We ran HSE06 hybrid DFT on hübnerite (MnWO4) and found that its computed direct gap Eg^dir is 3.63 eV, its density is 7.23 g cm⁻³ and its E_compound − E_competing phases is -82 meV atom⁻¹. Experimentally, it has a density of 7 g/cm³ (huebnerite).

When tetragonal Tl2CdBr2Cl2 (I4/mmm) is calculated with HSE06 hybrid DFT, the computed direct gap Eg^dir is 3.85 eV.

We ran HSE06 hybrid DFT on orthorhombic GeTe (Pnma) and found that its computed direct gap Eg^dir is 0.82 eV.

We ran HSE06 hybrid DFT on monoclinic AgP2 (P21/c) and found that its computed direct gap Eg^dir is 1.36 eV and its computed band gap including spin-orbit coupling is 1.23 eV.

We ran HSE06 hybrid DFT on monoclinic SrP3 (C2/m) and found that its computed direct gap Eg^dir is 0.92 eV and its computed band gap including spin-orbit coupling is 0.92 eV.

We ran HSE06 hybrid DFT on cubic Sr6ZrO8 (Fm-3m) and found that its computed direct gap Eg^dir is 5.32 eV.

When trigonal AgC2N3 (P3121) is calculated with HSE06 hybrid DFT, the computed direct gap Eg^dir is 4.52 eV and the computed band gap including spin-orbit coupling is 4.36 eV.

We ran HSE06 hybrid DFT on tetragonal K2MgSnTe4 (I-42m) and found that its computed direct gap Eg^dir is 1.78 eV and its computed band gap including spin-orbit coupling is 1.46 eV.

We ran HSE06+D3 on monoclinic HfSe2Cl2 (C2/m) and found that its computed direct gap Eg^dir is 1.57 eV, its computed band gap including spin-orbit coupling is 1.42 eV, its density is 5.78 g cm⁻³ and its E_compound − E_competing phases is 27 meV atom⁻¹.

When monoclinic HgGa4As4S (Cm) is calculated with HSE06 hybrid DFT, the computed direct gap Eg^dir is 1.11 eV and the computed band gap including spin-orbit coupling is 1.03 eV.

When tetragonal TiSn2O4 (P42/mbc) is calculated with HSE06 hybrid DFT, the computed direct gap Eg^dir is 2.00 eV. When it is measured, the optical gap is 1.5 eV (roughly, the onset of the photovoltage, at an unstated temperature, by surface photovoltage spectroscopy, on a powder).

When Ag8Bi7GaF32 (C2/m) is calculated with r2SCAN0, the computed direct gap Eg^dir is 4.94 eV, the density is 6.94 g cm⁻³ and the E_compound − E_competing phases is 39 meV atom⁻¹.

We ran HSE06+D3 on orthorhombic Cu2SnSeS2 (Cmc21) and found that its computed direct gap Eg^dir is 0.87 eV, its computed band gap including spin-orbit coupling is 0.87 eV, its density is 5.28 g cm⁻³ and its E_compound − E_competing phases is 8 meV atom⁻¹.

When orthorhombic CdBeS2 (Pna21) is calculated with HSE06 hybrid DFT, the computed direct gap Eg^dir is 3.60 eV and the computed band gap including spin-orbit coupling is 3.58 eV.

We ran HSE06 hybrid DFT on monoclinic Sr3CaN2I2 (Cm) and found that its computed direct gap Eg^dir is 2.98 eV, its computed band gap including spin-orbit coupling is 2.90 eV, its density is 4.68 g cm⁻³ and its E_compound − E_competing phases is 9 meV atom⁻¹.

When monoclinic CaS3O10 (P21/c) is calculated with HSE06 hybrid DFT, the computed direct gap Eg^dir is 7.28 eV.

When langasite-type Ca3Ga3NbSi2O14 is calculated with HSE06 hybrid DFT, the computed direct gap Eg^dir is 5.51 eV, the computed band gap including spin-orbit coupling is 5.40 eV, the density is 4.10 g cm⁻³ and the E_compound − E_competing phases is -2 meV atom⁻¹. As measured, it has a density of 4.15 g/cm³ (langasite type, single crystal, 298 K).

When Cd2SiS4 (I-42m) is calculated with r2SCAN meta-GGA, the computed direct gap Eg^dir is 3.09 eV.

We ran HSE06 hybrid DFT on orthorhombic BaGaAlS4 (Fddd) and found that its computed direct gap Eg^dir is 4.17 eV and its computed band gap including spin-orbit coupling is 4.14 eV.

When trigonal SrMg2As2 (P-3m1) is calculated with HSE06 hybrid DFT, the computed direct gap Eg^dir is 2.34 eV and the computed band gap including spin-orbit coupling is 1.85 eV.

When triclinic Ag2CrF8 (P-1) is calculated with HSE06 hybrid DFT, the computed direct gap Eg^dir is 1.94 eV.

When alpha-P4S3 (Pnma) is calculated with HSE06 hybrid DFT, the computed direct gap Eg^dir is 3.36 eV.

When orthorhombic Ag3SbS4 (Pmn21) is calculated with HSE06 hybrid DFT, the computed direct gap Eg^dir is 1.33 eV, the computed band gap including spin-orbit coupling is 1.32 eV, the density is 4.83 g cm⁻³ and the E_compound − E_competing phases is -9 meV atom⁻¹.

We ran HSE06 hybrid DFT on monoclinic Sr2La2O5 (C2/c) and found that its computed direct gap Eg^dir is 4.61 eV.